Simulation summary

We ran DFT-r2SCAN on Fe$_2$OCl$_4$ [P2$_1$/m] and found that its average volume per atom is 22.3 Å³/atom.

When chalcopyrite LiInSe$_2$ is calculated with r2SCAN+rVV10, the average volume per atom is 25.9 Å³/atom.

We ran DFT-r2SCAN on paratellurite (TeO$_2$) and found that its ε$_∞$ (r2SCAN) is 5.01. Experimentally, TeO2 (P41212) has an electronic permittivity of 5.38 (alpha, tetragonal paratellurite, single crystal, along c, 300 K, FT-IR reflectance).

When Y$_6$RuI$_{10}$ [P$\bar{1}$] is calculated with r2SCAN+rVV10, the reaction energy for release of solid iodine is 2.10 eV per I atom and the mass fraction released as I in the first step is 5.7 %.

When BaCuVSe4 [I-4] is calculated with r2SCAN+rVV10, the theoretical band-gap energy is 1.07 eV.

We ran r2SCAN0 on NaBeCl$_3$ [C2/m] and found that its theoretical smallest valence-to-conduction band separation at the same k-point is 8.18 eV and its density is 2.07 g cm⁻³.

We ran DFT-r2SCAN on KCuHgS$_2$ [I$\bar{4}$m2] and found that its average volume per atom is 22.4 Å³/atom.

We ran DFT-PBE on Cr$_3$N$_2$ [I4/mmm] (spin polarization neglected) and found that its shear modulus G is 156 GPa and its Young's modulus (Y) is 397 GPa.

When Nb2RhB2H [P4/mbm] is calculated with DFT-r2SCAN, the shear modulus G is 154 GPa and the Young's modulus (Y) is 389 GPa.

We ran r2SCAN+U on Sr$_2$MnNbO$_6$ [I4/m] and found that its heat of formation is -3.02 eV/atom.

When calcite-type InBO$_3$ [R$\bar{3}$c] is calculated with r2SCAN+rVV10, the average volume per atom is 10.4 Å³/atom. Experimentally, it has a volume of 10.36 Å³/atom (296 K, diffraction).

When CsK(ClO$_4$)$_2$ [Pm] is calculated with DFT-HSE06, the heat of formation is -0.63 eV/atom.